First-principles data

Compound	Symmetry	experiment	Functional	Bulk modulus B [GPa]
SrFeO2	#63	-	DFT-r2SCAN	95
Fe4NiPd3	#139	-	DFT-r2SCAN	180
VN	#189	VN (B1, Fm-3m): bulk modulus = 268 GPa (film on MgO substrate, may not reflect bulk value)	DFT-r2SCAN	306
ReN2	#14	-	DFT-PBEsol	412
LaLuMg2	Fm-3m	-	DFT-r2SCAN	39
marcasite-type MnSb2	-	-	DFT-r2SCAN	55
MnTh2N3	#71	-	DFT-r2SCAN	203
Mn3FeSi4	#146	-	DFT-r2SCAN	190
CuB2O4	#136	-	r2SCAN+U	213
xenotime YPO4	#141	bulk modulus = 132 GPa (zircon, ultrasound)	r2SCAN+rVV10	156
LaMgSi2	Cmcm	-	DFT-r2SCAN	73
Sr2Bi2O7	#74	-	r2SCAN+rVV10	121
TiW2Fe	#225	-	DFT-r2SCAN	210
PrCuO3	R-3c	-	r2SCAN+U	180
Co2HfGe	#225	-	DFT-r2SCAN	190
La2NiO4	P42/ncm	-	r2SCAN+U	137